Simulation summary

1. Ag2Bi2Ca [P4/nmm]: r²SCAN+rVV10 density 8.28 g/cm³, energy above competing phases 128 meV/atom, cohesive energy 2.99 eV/atom, states at Fermi level 0.23 per eV per atom
2. FeNi15O32Si8 [C2/m]: HSE06 volume 9.3 Å³/atom
3. Ge3Si13 [P1], (110) slab: r²SCAN (remark: may be polar) surface energy 1.57 J/m2
4. Ba2NiO3PY [P4/nmm]: r²SCAN elongation of the equilibrium shape 1.11, flatness of the equilibrium shape 1, mean surface energy of the equilibrium shape 0.67 J/m², formation energy of a 5 nm particle -2.395 eV per atom, share of the equilibrium shape on {001} 9.5 %
5. B4CaFe4 [P4_2/n]: r²SCAN shear modulus 126 GPa, Young's modulus 298 GPa
6. Ag2Al13 [P-3m1]: r²SCAN density 3.89 g/cm³, energy above competing phases 11 meV/atom, cohesive energy 3.50 eV/atom, states at Fermi level 0.34 per eV per atom
7. AgIn5Se8 [P-42m]: the study of doping limits (r²SCAN+rVV10, against HSE06's band edges) n-type doping limit below the conduction-band bottom -0.125 eV, p-type doping limit above the valence-band top 0.48 eV
8. ErMnSi [Pnma], (201) slab: r²SCAN work function 3.56 eV
9. Ca5Zn3 [I4/mcm]: r²SCAN magnetic moment 0.05 μB/atom
10. Al2Se4Zn [I-4]: HSE06 formation energy -0.99 eV/atom
11. Bi15IrLu16O48 [R3]: r²SCAN shear modulus 44 GPa, Young's modulus 114 GPa
12. AlSe [R-3m]: r²SCAN holes' distance to the next band at their edge 1.51 eV
13. cubic O3PbTi [Pm-3m]: HSE06 magnetic moment 0.00 μB/atom
14. AsCa4I5 [C2/m]: HSE06 formation energy -1.71 eV/atom
15. Ca2O6TaV [P2_1/m]: r²SCAN+U magnetic moment 0.00 μB/atom
16. Al2Pd5 [Ibam]: r²SCAN volume 14.7 Å³/atom
17. O6ScY3 [R-3]: r²SCAN+rVV10 formation energy -3.92 eV/atom
18. KO6SbTe [Imma], (011) slab: r²SCAN ionization potential 4.35 eV
19. GeO [P2_12_12_1], (010) slab: r²SCAN surface energy 0.26 J/m2
20. AsS3Sb [P2_1/c]: an optimally tuned hybrid (PBE-based) tuned share of exact exchange at short range 22.6 %, spread of the Wannier function that it's tuned on 2.45 Å²
21. Cu4Ge4Sr3 [Immm], (011) slab: r²SCAN surface energy 0.97 J/m2
22. InGaBi2 [I-42d], (110) surface: r²SCAN (remark: on (110), next to Bi and Ga) barrier to splitting gaseous H2 in r2SCAN 1.162 eV, energy of H2's fragments side by side in r2SCAN 0.44 eV, transition-state energy for splitting H2 in r2SCAN 1.16 eV
23. AgTa3O8 [Ibam]: r²SCAN volume 11.1 Å³/atom
24. ClY [R-3m]: r²SCAN+rVV10 volume 27.7 Å³/atom
25. Ga6O12Sr4Te [I-43m]: r²SCAN volume 19.3 Å³/atom
26. CsDyHgTe3 [Cmcm]: r²SCAN+rVV10 shear modulus 15 GPa, Young's modulus 36 GPa
27. Nd5Te2Tl2 [Cmce]: r²SCAN+rVV10 (remark: 4f moments left out) largest atomic moment 0.33 μB, magnetisation 0.12 T, size of the spin polarisation at Fermi level 67 %, lead of parallel spins over the best other order 7 meV per magnetic atom
28. KNbNd2O6 [P2_1/c]: r²SCAN+rVV10 (remark: 4f moments left out) magnetic moment 0.00 μB/atom
29. MgNaSb [P4/nmm]: HSE06 calculated least direct gap 1.72 eV, calculated band gap with spin-orbit coupling 1.39 eV
30. pyroxene-type BiGaO3: r²SCAN density 7.79 g/cm³, energy above competing phases 16 meV/atom, cohesive energy 4.41 eV/atom
31. B2 FeRh [Pm-3m]: r²SCAN shear modulus 86 GPa, Young's modulus 229 GPa [experiment: Young's modulus 170 GPa (measured Young's modulus)]
32. ilmenite-type MnO3Zn: HSE06 calculated least direct gap 3.44 eV